{"compound": "trigonal TlCuRe₂O₈", "space_group": "P3̄m1, no. 164", "method": "r²SCAN+rVV10", "compression modulus [GPa]": 40}
{"compound": "monoclinic Bi₃SbF₁₂", "space_group": "Pm, no. 6", "method": "r2SCAN meta-GGA", "formation enthalpy [eV atom⁻¹]": -2.56}
{"compound": "tetragonal ZrFe₄Ga₄Al₄", "space_group": "I4/mmm, no. 139", "method": "r2SCAN meta-GGA", "atomic volume [A^3/atom]": 14.1}
{"compound": "tetragonal CeYb₄O₅", "space_group": "I4/m, no. 87", "method": "r²SCAN+U", "atomic volume [A^3/atom]": 14.1}
{"compound": "Li9(CN2)4(N3)", "space_group": "I-4", "method": "G₀W₀@HSE06", "minimum direct G0W0 band gap (HSE06 starting point) [eV]": 6.98, "minimum direct gap minus fundamental gap (G0W0 on HSE06) [eV]": 0.00}
{"compound": "tetragonal NiSb₂ (nickel diantimonide)", "space_group": "I4/mcm, no. 140", "experimental value": "NiSb2 (Pnnm): volume = 19.00 Å³/atom (diffraction)", "method": "r2SCAN meta-GGA", "atomic volume [A^3/atom]": 20.0}
{"compound": "RbAuF4", "space_group": "Pm-3m", "method": "G0W0 with spin-orbit coupling", "calculated bandgap energy [eV]": 7.76}
{"compound": "CrB-type ZrPd", "method": "r2SCAN meta-GGA", "atomic volume [A^3/atom]": 19.0}
{"compound": "monoclinic MnFeF₅", "space_group": "C2/c, no. 15", "method": "r²SCAN+U", "site magnetic moment (max.) [Bohr magnetons]": 4.14, "saturation magnetization [T]": 0.00, "energy of the lowest non-ferromagnetic order relative to the ferromagnetic state [meV per magnetic atom]": -86}
{"compound": "orthorhombic CrVI₆", "space_group": "Fdd2, no. 43", "method": "r²SCAN+rVV10", "atomic volume [A^3/atom]": 34.4}
{"compound": "hexagonal CsTiI₃", "space_group": "P6₃/mmc, no. 194", "system": "bands: r2scan", "method": "constrained RPA (on r²SCAN's bands without spin)", "Hubbard parameter U of the frontier d bands in the constrained random-phase approximation [eV]": 3.5, "cRPA Hund's coupling J for the frontier d bands [eV]": 0.34, "frontier d-band interaction-to-bandwidth ratio U/W (cRPA)": 1.14, "ratio of the intersite electron-transfer energy cost to the hopping-induced orbital broadening": 4.00}
{"compound": "GdReO4Br2", "space_group": "Cmcm", "method": "r²SCAN+rVV10", "remark": "the magnetic order is undecided", "total magnetic moment per atom [μ_B/atom]": 0.00}
{"compound": "Ta3MoC4", "space_group": "Pm-3m", "method": "r2SCAN meta-GGA", "formation enthalpy [eV atom⁻¹]": -0.47}
{"compound": "cubic SrNi₃O₄", "space_group": "Pm3̄n, no. 223", "method": "DFT (PBE)", "mass per unit volume [g/cm3]": 6.24, "cohesive energy per atom [eV atom⁻¹]": 4.78, "Fermi-level density of states [per eV per atom]": 0.22}
{"compound": "orthorhombic CuHgSI", "space_group": "Pna2₁, no. 33", "experimental value": "volume = 26.11 Å³/atom (diffraction)", "method": "r²SCAN+rVV10", "atomic volume [A^3/atom]": 25.8}
{"compound": "RbNaPbSe2", "space_group": "I-4m2", "method": "r²SCAN+rVV10", "calculated bandgap energy [eV]": 0.62}